DFT results

At the PBEsol level, AlBP2 [P-4m2, No. 115] shows a volume of 15.6 Å³ per atom.
At the PET-OMAD-S (machine-learned potential) level, Al6TaTi [Cmmm, No. 65] shows a transverse speed of sound in a polycrystal of 4.112 km/s and an elastic Debye temperature of 540.7 K.
According to PBEsol, Al3Cu2 [P-3m1, No. 164] (under biaxial strain of +1% in the (0001) plane) has a resistivity from phonons at 300 K (in the basal plane) of 7.961 μΩ cm, a resistivity from phonons at 300 K (along c) of 9.900 μΩ cm, an electron-phonon coupling constant λ of 0.277 and an electrons' mean free path at 300 K of 16.87 nm.
At the PET-OMAD-S (machine-learned potential) level, Al2Nb3W3 [R32, No. 155] shows a shear modulus (Hill average) of 86.10 GPa, a Young's modulus (Hill average) of 224.7 GPa, an elastic constant C11 of 301.6 GPa, an elastic constant C12 of 130.7 GPa, an elastic constant C13 of 143.7 GPa and an elastic constant C33 of 284.4 GPa.
At the PBE+D3(BJ) level, AlN2P [P-4m2, No. 115] shows a density of states within about 0.2 eV of the Fermi level of 0.213 states/eV per atom.
At the r2SCAN level, zinc-blende GeSi (under biaxial strain of -1.5% in the (001) plane) shows a mean electron mass of 0.26 electron masses.
According to PBEsol, Hf2ZrC3 [I4/mmm] has a bulk modulus of 249 GPa.
At the GFN1-xTB (tight binding) level, GeSi3 [P3m1, No. 156] shows a volume of 22.5 Å³ per atom.
At the PBEsol level, O3PbTi [P4mm, No. 99] (under biaxial strain of +1% in the (001) plane) shows a lattice constant a of 3.911 Å, a lattice constant c of 4.079 Å, a density of 8.067 g/cm³, a mean distance to the nearest neighbour of 2.009 Å, a shortest distance from Pb to its first shell of neighbours of 2.531 Å and a longest distance from Pb to its first shell of neighbours of 2.795 Å. Measurements on unstrained O3PbTi (P4mm) find a density of 7.9 g/cm³ (single crystal). Measurements on unstrained O3PbTi (P4mm) find a = 3.899, c = 4.15 Å (298 K, diffraction).
At the PBEsol level, Mo2Ta [I4/mmm, No. 139] shows a volume of 16.0 Å³ per atom.
At the PBEsol level, InP3 [R-3m, No. 166] shows a density of states within about 0.2 eV of the Fermi level of 0.126 states/eV per atom.
According to LDA, rock-salt CaO [Fm-3m] (at 12 GPa) has a mean electron mass of 0.50 electron masses. Measurements on CaO (phase not stated) at ambient pressure find an electron mass of 0.68 m_e (700 to 800 K, polaron, Hall mobility).
According to PBEsol, AlB2-type B2Sc (external pressure of 6 GPa) has a density of states within about 0.2 eV of the Fermi level of 0.301 states/eV per atom, a mean Fermi velocity of 6.141 10⁵ m/s, a Drude plasma energy (mean over directions) of 5.752 eV, a Drude plasma energy (in the basal plane) of 5.894 eV, a Drude plasma energy (along c) of 5.459 eV and a resistivity times mean free path, ρλ (mean over directions) of 9.492 10⁻¹⁶ Ω m².
At the LDA level, chalcopyrite AlGaP2 (remark: doubtful: it includes the strain energy of another functional's geometry) shows an energy of formation of -0.50 eV per atom.
At the PET-OMAD-S (machine-learned potential) level, AlInN2 [R3m, No. 160] shows a volume of 12.9 Å³ per atom.
According to PBEsol, AgIr2W [P4/mmm, No. 123] has a bulk modulus of 252 GPa.